According to r²SCAN, PtSc2Si3 (space group P2_1/m) has a calculated E_gap of 0.00 eV.
According to HSE06, ZnBi8La8Ca7Ba8O48 (space group C2/m) has a net magnetic moment μ of 0.00 μB/atom.
At the r²SCAN level, Pr(OH)3 (space group P63/m) shows an average volume per atom of 9.8 Å³/atom.
At the DD-r2SCANH with spin-orbit coupling level, AlCuTeS (space group Cc) shows a calculated E_gap of 2.63 eV.
At the r²SCAN level, Mg2Si2As3P (space group C2) (gap: HSE06, wavelength: 589, thickness: 500) shows a calculated EP at the smallest direct gap of 0.01 eV.
According to DD-r2SCANH, KVO3 (potassium metavanadate) (space group Pbcm) has an excess of the smallest direct bandgap over the fundamental bandgap at the DD-r2SCANH level of 0.00 eV.
According to the study of a defect (r2SCAN+rVV10, along one configuration coordinate), Ag on Cd's site in HgCd2Se3 (space group Cc) has a defect emission linewidth (FWHM) at T = 300 K of 0.17 eV.
At the r²SCAN level, MgAl2SiN4 (space group I-42m) shows an electron effective mass of 0.40 m₀.
According to r2SCAN+rVV10, rock-salt calcium selenide has a mass per unit volume of 3.83 g/cm³ and an E_coh per atom of 4.79 eV atom⁻¹. Experimentally, it has a density of 3.8 g/cm³ and a cohesive energy of 185 kcal/mol.
At the r2SCAN+rVV10 level, CuIn3Al8Sb12 (space group P1) shows a net magnetic moment μ of 0.00 μB/atom.
According to r2SCAN+rVV10, the (105) surface of Y5Sb4Se (space group Immm) has a surface energy of 0.71 J/m2.
At the HSE06 level, TiLi5P3 (space group C2/c) shows a calculated direct band gap of 1.53 eV, a mass per unit volume of 1.97 g/cm³ and an energy relative to competing phases of 27 meV per atom.
According to r²SCAN, CuTbSb2 (space group P4/nmm) has an average volume per atom of 22.9 Å³/atom. In experiments on it, the volume is 22.33 Å³/atom (diffraction).
According to HSE06, Ba2Mg2(PO4)2(SeO3) (space group P21/c) has a calculated E_gap of 6.34 eV.
At the band alignment in G0W0 (on r2SCAN's bands) level, a (10-10)-oriented surface of Al4GeC4 (space group P6_3mc) (remark: a learned potential puts a cut that couldn't be used 0.61 J/m² lower) shows an ionisation potential of the most stable crystal face from one-shot GW of 5.36 eV and an E_vac − E_CBM (G_0W_0) of 3.57 eV.
According to r²SCAN, MnV6Si (space group Pm-3) has a modulus of elasticity in shear of 106 GPa and a Young's modulus of 264 GPa.
According to GGA-PBEsol, Ru4Cu3LaO12 (space group Im-3) has a modulus of elasticity in shear of 83 GPa and a Young's modulus of 222 GPa.
According to r2SCAN+rVV10, ZnHf4N2 (space group R-3m) has a compression modulus of 173 GPa.
According to HSE06, Zn3MgO4 (space group Cm) has an electron Fermi-surface complexity factor calculated with the HSE06 hybrid functional of 1, a HSE06 conduction-band effective mass in the light-mass direction of 0.29 m₀, a me* (HSE06, heaviest direction) of 0.29 m₀, an assured Fermi surface complexity factor for electrons from HSE06 of 1, an assured electron DOS mass mde calculated with the HSE06 hybrid functional of 0.28 m₀ and a min[E_CB2(k) − E_CB1(k)] for k near the CBM (HSE06, up to 5 eV) of 4.40 eV.
At the r2SCAN+rVV10 level, Pd3ZnP16F48 (space group F-43m) shows a formation energy of -2.38 eV atom⁻¹.
At the G0W0 from r2SCAN level, magnesium aluminate spinel shows a calculated electronic energy gap Eg in the G0W0 approximation of 8.83 eV.
According to r2SCAN+rVV10, a (110)-oriented surface of LuSb15Br48 (space group Cm) has a surface energy of 0.17 J/m2.
According to HSE06, LaTa7O19 (space group P-6c2) has a calculated E_gap of 4.72 eV.
According to r²SCAN, Ga2Ag2TeS3 (space group C2) has a formation energy of -0.54 eV atom⁻¹.